Calculated properties

formula, symmetry, case, theory, result, measured
211 MAX phase chromium aluminum carbide, -, "Ir-for-Al substitution (Ir_Al), 1 in 8", PET-OMat-S (machine-learned potential), substitution energy 0.0 eV, -
Pu4As3P, Pm-3m, "Zn substituting for P, 1 in 4", SevenNet-l3i5 (machine-learned potential), substitution energy 2.5 eV, -
Po, R-3m, "(10-10) surface, 5.5 Å film", r²SCAN, ionization energy 4.1 eV, -
K2WO3S, No. 2, "Ta-for-W substitution (Ta_W), 1 in 4", LDA, net spin moment of the cell 1 μB; largest spin moment on one atom 0.487 μB, -
Bi3Te2S, No. 164, "Ni-for-Bi substitution (Ni_Bi) (next to 3 S), 1 in 18", r2SCAN+rVV10, lattice constant a 4.264 Å; lattice constant c 23.80 Å; mean distance from the doped site to its 3 nearest neighbours 2.376 Å; change in volume per atom -2.693 %, -
ilmenite magnesium titanate, -, "Te-for-Ti substitution (Te_Ti), 1 in 8", HSE06, calculated widest gap near the Fermi level 2.943 eV; calculated gap between filled and empty levels 2.943 eV, "undoped MgTiO3 (geikielite, R-3): band gap 3.7 eV"
ZnCd2Hg4STe6, No. 8, -, PET-MAD-S 1.6 (machine-learned potential), bulk modulus 42 GPa, -
MgB7, C2/m, -, HSE06, calculated widest gap near the Fermi level 2.168 eV; calculated gap between filled and empty levels 2.168 eV, "MgB7 (Imma): band gap 1.9 eV (single crystal, UV-vis spectroscopy)"